We ran r2SCAN meta-GGA on HgZn₂Te₃ (Cc, #9) and found that its electronic dielectric permittivity εel (r2SCAN meta-GGA) is 9.30.
When YHf₃N₄ (P6₃/mmc, #194) is calculated with r2SCAN meta-GGA, the net magnetization is 0.0 μB per atom.
We ran strained cells' levels (r2SCAN, without spin-orbit coupling) on kesterite Ag₂ZnGeS₄ (I4̄, #82) and found that its deformation potential constant E1 for electrons is 5.8 eV.
When SrAu₈Bi₃ (R3m, #160) is calculated with Meep, on r2SCAN+rVV10, the image contrast of the mask's dense lines is 93.6 % and the two-pitch best-focus delta of the mask is 10.9 nm.
When HfBeBi (Cmcm, #63) is calculated with r2SCAN+rVV10, the net transport spin polarization along the majority-spin direction is 0.00 %, the rms electron velocity at the Fermi level is 6.65 10⁵ m/s, the lowest Drude plasma frequency in any crystal direction is 1.76 eV, the electron mean free path–resistivity product λρ_0 is 20.6 10⁻¹⁶ Ω m², the resistivity times electron mean free path along the axis where the product is smallest is 10.4 10⁻¹⁶ Ω m² and the ρλ figure of merit along the least favorable axis is 82.7 10⁻¹⁶ Ω m².
We ran r2SCAN+rVV10 on CdAlAsSe (R3m, #160) and found that its cell volume per atom is 25 Å³ per atom.
When HfVF6 (Fm-3m) is calculated with r2SCAN meta-GGA, the cell volume per atom is 17 Å³ per atom. Experimentally, it has a volume of 16.25 Å³/atom (diffraction).
We ran Boltzmann equation in PET-MAD, on a structure that the potential relaxed and DFT didn't, with P's mass set to 74.9 on Ga3PO7 (R3m) (temperature: 300, mass of: P, mass: 74.9) and found that its wave-like tunneling fraction of κL at 300 K from the Boltzmann transport equation with a machine learning potential and one element's atomic mass altered is 7.36 %, its 4ph share of the total scattering rate of heat-carrying phonons at 300 K (phonon BTE with an ML potential, mass substitution on one element) is 27.9 %, its κ-weighted median phonon MFP at 300 K with mass substitution on one element (Boltzmann transport, ML force field) is 20.0 nm, its κ_lat(300 K) along the a axis from the BTE with MLIP force constants and mass substitution on one element is 4.54 W/mK, its b-axis lattice thermal conductivity κ_lat at 300 K with mass substitution on one element (machine-learned interatomic potential, phonon BTE) is 4.54 W/mK and its phonon thermal conductivity in the c direction at 300 K from the Boltzmann transport equation using a machine-learned interatomic potential, with one element's mass altered is 4.80 W/mK.
When Y₃InO₆ (R3̄, #148) is calculated with HSE06 hybrid DFT, the theoretical band gap is 5.2 eV. Measurements on Y1.5In0.5O3 (alloy, Ia-3) find a band gap of 4.7 eV (film, UV-vis transmission).
We ran r2SCAN meta-GGA on Y₈C₃N (R3̄m, #166) and found that its compression modulus is 68 GPa.
We ran r2SCAN meta-GGA on CsPd₂Sb (P4/nmm, #129) and found that its density is 5.83 g cm⁻³, its decomposition energy ΔEd (compound minus competing phases) is 212 meV per atom, its E_coh is 3.14 eV/atom and its Fermi-level density of states is 0.68 per eV per atom.
When LaRuSi (P4/nmm, #129) is calculated with r2SCAN+rVV10, the compression modulus is 77 GPa.
When NdMgCu4 (F-43m) is calculated with r2SCAN meta-GGA, the shear modulus G is 40 GPa and the E-modulus is 106 GPa.
When Ba₂MgH₆ (P3̄m1, #164) is calculated with r2SCAN with independent particles and HSE06's gap, at 589 nm, the birefringence at 589 nm (if below the direct band gap) is 0.037 and the n at 589 nm (for ħω < direct Eg) is 2.13.
When the (101̄) facet of Sc₂GeO₅ (C2/c, #15) is calculated with r2SCAN+rVV10, the surface energy γ is 1.1 J/m2.
When DyIrGe (Pnma, #62) is calculated with DFT (PBEsol), the logarithmic average phonon frequency ω_log is 11.4 meV and the λ⟨ω²⟩ is 73 meV².
When Nb3SiC (Cmcm) is calculated with r2SCAN meta-GGA, the density is 7.35 g cm⁻³, the decomposition energy ΔEd (compound minus competing phases) is -1 meV per atom, the E_coh is 7.03 eV/atom and the Fermi-level density of states is 0.44 per eV per atom.
We ran Meep, on r2SCAN on antiperovskite Mn₃InN and found that its image contrast of the mask's dense lines is 93.9 % and its two-pitch best-focus delta of the mask is 8.4 nm.
When Pd₂Se₃ (Pmmn, #59) is calculated with HSE06 hybrid DFT, the theoretical band gap is 0.9 eV.
When YFeCo (Imma, #74) is calculated with r2SCAN meta-GGA, the cell volume per atom is 16 Å³ per atom.
When Y₃BiSe₂ (P3̄m1, #164) is calculated with r2SCAN meta-GGA, the r2SCAN plasma frequency is 3.50 eV, the r2SCAN square-wire resistivity ρ (w = 8 nm, T = 300 K) is 71.8 uOhm cm, the ρph(77 K) from Ziman's formula with r2SCAN is 11.22 uOhm cm, the r2SCAN Drude scattering time τ at 300 K is 6.9 fs, the r2SCAN phonon-limited TCR at 300 K is 0.348 % per K and the ratio of the resistivity along the least conductive direction to that along the most conductive is 1.60.
When LaAu₃Si₂ (Cmcm, #63) is calculated with r2SCAN meta-GGA, the width of the photon-energy range with indefinite permittivity is 0.00 eV, the CIELAB chroma C*ab is 1.1, the CIE 1976 lightness (L*) is 78, the red–green coordinate a* is 0.00, the CIELAB yellow-blue coordinate b* is 1 and the lowest plasma energy Ep over electric-field directions is 4.37 eV.
We ran HSE06 hybrid DFT on MgNb₂O₆ (P4₂/mnm, #136) and found that its theoretical Eg (direct) is 3.62 eV. Experimentally, MgNb2O6 (Pbcn) has an optical gap of 4.2 eV (single crystal, 15 K, optical absorption edge).
We ran r2SCAN meta-GGA on the (210) facet of LBO (LiB₃O₅) and found that its surface energy γ is 0.8 J/m2.
We ran r2SCAN meta-GGA on the (101) facet of CaFe2O4-type NaTi₂O₄ and found that its surface energy γ is 1.1 J/m2.
When GaMoO3 (C2/c) is calculated with r2SCAN+U, the maximum local moment m_max is 1.76 μB and the magnetization is 0.00 T.
We ran r2SCAN+rVV10 on Zn4Se3S (I-42m) (temperature: 300) and found that its κL,c(300 K) from DFT (r2SCAN) + phonon BTE is 18.33 W/mK.
When KCrSnS4 (Pm) is calculated with r2SCAN meta-GGA, the theoretical band gap is 1.4 eV.
When In3Se2S2 (C2/m) is calculated with r2SCAN+rVV10, the net transport spin polarization along the majority-spin direction is 0.00 %, the rms electron velocity at the Fermi level is 8.20 10⁵ m/s, the lowest Drude plasma frequency in any crystal direction is 1.80 eV, the electron mean free path–resistivity product λρ_0 is 33.2 10⁻¹⁶ Ω m², the resistivity times electron mean free path along the axis where the product is smallest is 24.4 10⁻¹⁶ Ω m² and the ρλ figure of merit along the least favorable axis is 117.1 10⁻¹⁶ Ω m².
When delafossite LuAgO2 (R-3m) is calculated with HSE06 hybrid DFT, the theoretical band gap is 3.5 eV.
When ScWC₂ (I4₁/amd, #141) is calculated with r2SCAN meta-GGA, the compression modulus is 278 GPa.
When the (100) facet of CdZn₂S₃ (Imm2, #44) is calculated with r2SCAN meta-GGA, the ionization potential (IP) is 6.3 eV.